DFT results

Formula & Symmetry & System & experiment & Method & Atomic volume [Å3/atom] \\
\hline
Sc2InAlN4 & I-4m2, no. 119 & biaxial ε_∥ = +0.8%, (100) plane & - & GGA-PBEsol & 11 \\
Au4NBr & P-43m & - & - & PET-OMat-S (machine-learned potential) & 23 \\
FeAs4 & C2/c & - & - & GGA-PBEsol & 18 \\
PtPd2NiSi4 & Pm, no. 6 & biaxial ε_∥ = +1.5%, (001) plane & - & MACE-MPA-0 (machine-learned potential) & 14 \\
TaNbO5 & Pm, no. 6 & - & - & PET-OMat-S (machine-learned potential) & 14 \\
HfZrFeAl & F-43m, no. 216 & - & - & GGA-PBEsol & 16 \\
AgCu2Au & P3m1 & +2.4% biaxial strain in the (10-10) plane & - & PET-MAD-S 1.6 (machine-learned potential) & 15 \\
HfZr2NbO8 & Pmm2 & - & - & SevenNet-l3i5 (machine-learned potential) & 12 \\
HfZr2Se6 & Immm, no. 71 & - & - & LDA & 22 \\
Fe5Ni & Cmmm, no. 65 & - & - & EAM (force field) & 11 \\
Ga3B3N5As & P3m1, no. 156 & biaxial ε_∥ = -2.4%, (0001) plane & - & PBE+D3(BJ) & 9 \\
NiRu & R-3m, no. 166 & biaxial ε_∥ = +1.2%, (0001) plane & - & CHGNet 0.3.0 (machine-learned potential) & 13 \\
ordered K0.5Li0.5S & P3m1, no. 156 & - & - & GGA-PBE & 25 \\
Mo2CuNiAl8 & P4/mmm, no. 123 & - & - & PET-MAD-S 1.6 (machine-learned potential) & 17 \\
BaTeF6 & Fdd2 & +1% uniaxial strain along [010] & unstrained BaTeF6 (Fdd2): volume 16.11 Å³/atom (diffraction) & r²SCAN & 16 \\
Sb2PAsS6 & Cm, no. 8 & - & - & PBE+D3(BJ) & 24 \\
CuAsBr4 & C2/m, no. 12 & - & - & PBE+D3 & 27 \\
PdNiGe & P3m1, no. 156 & biaxial ε_∥ = +0.8%, (0001) plane & - & MACE-MPA-0 (machine-learned potential) & 14 \\
HfSi5Ge6 & Cm, no. 8 & - & - & SevenNet-l3i5 (machine-learned potential) & 21 \\
HgMnTe2 & Cm, no. 8 & - & - & PBE+U & 35 \\
Ag2CuAl & P3m1, no. 156 & - & - & RPBE & 16 \\
Ga2AlP3 & Imm2, no. 44 & - & - & SevenNet-l3i5 (machine-learned potential) & 21 \\
zinc-blende GaP & - & biaxial ε_∥ = +1%, (110) plane & unstrained GaP (F-43m): volume 20.24 Å³/atom (diffraction) & GGA-PBEsol & 20 \\
Mo6SnS8 Chevrel phase & - & - & volume 18.54 Å³/atom (diffraction) & GGA-PBEsol & 18 \\